Calculated properties

| Compound | Space group | System | Theory | Remark | Result | experimental value |
|---|---|---|---|---|---|---|
| ordered GaP0.25As0.75 | Amm2 | - | r2SCAN | - | m_h* (harmonic average over directions) 0.147 m_e | - |
| Rh-Ni-Al compound Rh2Ni3Al10 | P4/mmm | +1.5% biaxial strain in the (001) plane | PET-OMat-S (machine-learned potential) | - | V/N 16.2 A^3/atom | - |
| NbZr2SnO8 (niobium zirconium tin oxide) | Amm2 | - | LAK | - | calculated bandgap energy 0.00 eV | - |
| Fe-Co-Pd compound Fe5Co4Pd | P4/mmm | - | PBEsol | - | spin polarisation in the vicinity of the Fermi level -58.43 %; highest spin moment of any atom 2.813 Bohr magnetons | - |
| Mg3SSeTe | P3m1 | -1% uniaxial strain along [11-20] | HSE06@PBE | - | calculated direct band gap 2.104 eV | - |
| MgSn2O5 | Cmcm | -1% uniaxial strain along [010] | PBEsol | - | E_strain 0.851 meV atom⁻¹; uniaxial normal stress (compression negative) -2.007 GPa | - |
| ZrGeCl6 | P-31m | - | optB88-vdW | - | electron band mass 2.15 m_e | - |
| Hf2TiGeO8 | P2 | +0.75% uniaxial strain along [001] | PBEsol | - | V/N 12.5 A^3/atom | - |
| CuAu-ordered Ga2SbAs | P-4m2 | - | PBEsol | - | V/N 25.6 A^3/atom | - |
| LiHTa2O6 | R3 | - | SevenNet-l3i5 (machine-learned potential) | - | lowest Γ-point phonon frequency excluding acoustic modes (imaginary reported as negative) -1388 cm^-1 | - |
| Zn2Cd4SSe5 | P3m1 | -1.5% biaxial strain in the (0001) plane, other dimensions held | PBEsol | - | m_h* (harmonic average over directions) 0.236 m_e; E_strain 5.207 meV atom⁻¹; average of the two in-plane principal stresses (tension taken as positive) -1.979 GPa | - |
| Mo2S2SeTe | P3m1 | - | PBE | doubtful: it includes the strain energy of another functional's geometry | ΔH_f -0.61 eV atom⁻¹ | - |
| Mn-Pt-Ni compound Mn2Pt3Ni3 | P4mm | +2% uniaxial strain along [100] | MACE-MPA-0 (machine-learned potential) | - | E_strain 3.097 meV atom⁻¹; uniaxial normal stress (compression negative) 3.716 GPa | - |
| D023 Al3Zr | I4/mmm | at 10 GPa | r2SCAN | - | V/N 15.9 A^3/atom | Al3Zr (I4/mmm) at ambient pressure: volume 17.28 Å³/atom (diffraction) |
| brucite-type H2NiO2 | - | - | vdW-DF-C09 | - | ΔH_f -0.97 eV atom⁻¹ | formation enthalpy -529.7 kJ/mol (298 K) |
| TaNbC2 | P-6 | at 4 GPa | PBE | - | V/N 12.0 A^3/atom | - |
| AlGa5PAs5 | P3m1 | - | GFN1-xTB (tight binding) | - | G_VRH 28.71 GPa; Young's modulus (Voigt–Reuss–Hill average) 72.87 GPa; C11 97.00 GPa; C12 36.69 GPa; C13 22.43 GPa; C33 116.6 GPa | - |
| In5GaAs6 (indium gallium arsenide) | Pm | -0.75% biaxial strain in the (010) plane | PBE | - | V/N 28.3 A^3/atom | - |
| Ru-Ni-Al compound RuNiAl2 | P4/mmm | - | LAK | - | ΔH_f -0.73 eV atom⁻¹ | - |
| MnAs2O6 | P-31m | - | MS2 | - | total magnetic moment per atom 0.56 μ_B/atom | - |
| antifluorite Li2Te | - | +0.75% uniaxial strain along [001] | PBE | without LO-TO splitting | ω_max(Γ) 296 cm^-1 | - |
| orthorhombic PtSi | Pnma | -1% biaxial strain in the (001) plane | WC | - | near-Fermi-level density of states (DOS, window half-width ≈ 0.2 eV) 0.238 states/eV per atom | - |
| B2 RuTi | - | - | PBE | - | cell parameter a 3.082 Å; volumetric mass density 8.445 g/cm³; average nearest-neighbor distance ⟨d_NN⟩ 2.669 Å | a = 3.067 Å (B2) |
| W3NbS4Se4 | Pm | +1.5% uniaxial strain along [010] | LAK | - | near-Fermi-level density of states (DOS, window half-width ≈ 0.4 eV) 0.220 states/eV per atom | - |
| Ni-Cu-Sn compound Ni3Cu3Sn2 | Pm | -2% uniaxial strain along [100] | r2SCAN | - | V/N 13.1 A^3/atom | - |
| ordered Ge0.1875Si0.8125 | Cm | -1.6% biaxial strain in the (001) plane | GFN1-xTB (tight binding) | - | V/N 22.0 A^3/atom | - |
| Al | Im-3m | - | WC | doubtful: it includes the strain energy of another functional's geometry | energy relative to hcp 65.33 meV atom⁻¹ | - |
| Cu4VO4 (copper vanadium oxide) | P-1 | - | PBE+U | - | total magnetic moment per atom 0.11 μ_B/atom | - |
| InTlS2-II | - | +2.25% shear strain between [0001] and [11-20] | PBEsol | - | average nearest-neighbor distance ⟨d_NN⟩ 2.744 Å; min. S–1NN distance 2.627 Å; longest S bond length in the first coordination shell 2.654 Å | - |
| BaMnSb2 (barium manganese antimonide) | I4/mmm | +0.75% uniaxial strain along [110] | PBE | - | cell parameter a 4.482 Å; c lattice constant 24.56 Å; volumetric mass density 5.867 g/cm³; average nearest-neighbor distance ⟨d_NN⟩ 3.056 Å; min. Mn–1NN distance 2.739 Å; longest Mn bond length in the first coordination shell 2.739 Å | unstrained BaMnSb2 (D023, I4/mmm): a = 4.53, c = 24.34 Å |
| Au3Ag3Sb2 (gold silver antimonide) | Pmm2 | - | PET-MAD-S 1.6 (machine-learned potential) | doubtful: it relaxed to a cell whose proportions differ from the given one's by over 8% | ΔH_f 0.15 eV atom⁻¹ | - |
| Pd3NiGe4 | Pm | - | PBEsol | - | V/N 15.2 A^3/atom | - |